Formula, Space group, Case, Theory, Formation energy from the elements [eV atom⁻¹], measured
CoH₅Li₄, I4/m, -, r²SCAN, -0.38, -
Au₃Nd₃Sb₄, I4̄3d, -, HSE06+D3, -1.07, -
O₂₂Sn₅W₈, P6₃/m, -, r2SCAN+U, -1.84, -
monoclinic Nb6C5, C2/m, -, r²SCAN, -0.65, -
Ru₂Ta, Pnma, -, r²SCAN, -0.32, -
Mg₂Zn₁₁, Pm3̄, -, r2SCAN+rVV10, -0.08, "formation enthalpy -116.5 kJ/mol (298 K, acid solution calorimetry)"
Ta₁₁V₄, P4₂/mnm, -, r²SCAN, -0.02, -
GaHTa₂, P6₃/mmc, spin polarisation off, r²SCAN, -0.16, -
CdO₃Zn₂, Cmc2₁, -, r²SCAN, -1.49, -
Tl2CdGeSe4, I-42m, -, r2SCAN+rVV10, -0.53, -
O₈Sn₃Ti, Immm, -, r²SCAN, -2.21, -
Ge₃PtSc₃, C2/m, -, r²SCAN, -0.99, -
B₂GeO₈Sm₂, Pbcn, -, r²SCAN, -3.00, -
Mg5CdS6, C2/m, -, r2SCAN+rVV10, -1.53, -
Al₂Te₃, Cc, -, r²SCAN, -0.54, "Al2Te3 (phase not stated): formation enthalpy -78 kcal/mol (298 K, combustion microbomb calorimetry)"
TcIr3, P63/mmc, -, r²SCAN, -0.17, -
CuO₈P₂V, P1̄, -, r2SCAN+U+rVV10, -2.20, -
La₅Pb₃Ru, P6₃/mcm, -, r²SCAN, -0.67, -
NaO₈ScW₂, P2/c, spin polarisation off, r²SCAN, -2.68, -
Pt₈U, I4/mmm, -, r²SCAN, -0.44, -
GeS₄Sn, I4̄, -, r²SCAN, -0.41, -
La16CdNi7Ir8O48, P-1, -, r2SCAN+U, -2.48, -
Ca2Ga2GeO7, P21, -, r2SCAN+rVV10, -2.54, -
GdBiS3, Pnma, -, r²SCAN, -1.36, -
CuIn₂LiTe₄, I4̄, -, r2SCAN+rVV10, -0.53, -
fcc Sc, -, -, r2SCAN+rVV10, 0.07, -
Y27ZnB53, P-6m2, -, r²SCAN, -0.61, -
CdCu₂SeSnTe₃, Cm, -, r2SCAN+rVV10, -0.28, -
CsSbCl4, P-1, -, vdW-DF3-opt2, -1.45, -
Y5Co2Au, I4/mcm, -, r²SCAN, -0.29, -
MgNiMn3O8, P63mc, -, r2SCAN+U, -1.96, -
N₅OZr₆, P6₃/mcm, -, r²SCAN, -1.90, -